First-principles data

Crystal	Space group	System	Method	Remark	Result	experiment
Fe2CoPd intermetallic	P4/mmm	-4.5% isotropic strain within the (001) plane	GGA-PBE	-	density of states N(E) averaged over approximately E_F ± 0.2 eV 0.956 states/eV per atom; Fermi-surface average of v_F 3.063 10⁵ m/s; spin polarisation in the vicinity of the Fermi level -63.43 %; max. atomic spin moment m_s 2.779 μ_B; elastic strain energy 29.96 meV per atom; direction-averaged in-plane stress σ_ip (positive for tension) -6.477 GPa	-
TaNbAsP	Imm2	+1.6% strain applied along the [010] axis	WC	-	density of states N(E) averaged over approximately E_F ± 0.2 eV 0.151 states/eV per atom; Fermi-surface average of v_F 3.502 10⁵ m/s	-
SrRuO3	I4/mcm	+2.4% uniaxial strain along [100]	MACE-MPA-0 (machine-learned potential)	-	mean atomic volume 12.6 A^3/atom	unstrained SrRuO3 (Pnma): volume 12.08 Å³/atom (diffraction)
SnTe	P-6m2	-	r²SCAN	-	density of states N(E) averaged over approximately E_F ± 0.2 eV 0.358 states/eV per atom; Fermi-surface average of v_F 6.725 10⁵ m/s	-
MgTaNbO6 (magnesium tantalum niobium oxide)	P4_2nm	+1.5% isotropic strain within the (001) plane	GGA-PBEsol	-	mean atomic volume 11.6 A^3/atom	-
fcc Fe	Fm-3m	-	r²SCAN	not the ground state; doubtful	mean atomic volume 12.1 A^3/atom	volume 11.89 Å³/atom (diffraction)
YVCoAu intermetallic	Amm2	external pressure of 2.5 GPa	GGA-PBEsol	-	mean atomic volume 17.8 A^3/atom	-
LaBi2FeO6	R3	at 10 GPa	GGA-PBEsol	doubtful	reciprocal of the direction-averaged inverse hole effective mass 2.209 mₑ	-
lanthanum scandate	P2/m	-	rev-vdW-DF2	-	E_f -3.58 eV per atom	-
vacancy-ordered double perovskite cesium tellurium chloride	Fm-3m	-1.5% strain applied along the [110] axis	GGA-PBEsol	-	elastic strain energy 0.385 meV per atom; longitudinal stress in uniaxial tension (+) or compression (−) -0.269 GPa	-
Sr2Zr2OSe5	Amm2	external pressure of 1.5 GPa	rVV10	doubtful: the gap is so narrow that the bands may be crossed or inverted	calculated band gap 0.13 eV	-
LaBeSbO	P4/nmm	-	r²SCAN	doubtful: it includes the strain energy of another functional's geometry	E_f -1.89 eV per atom	-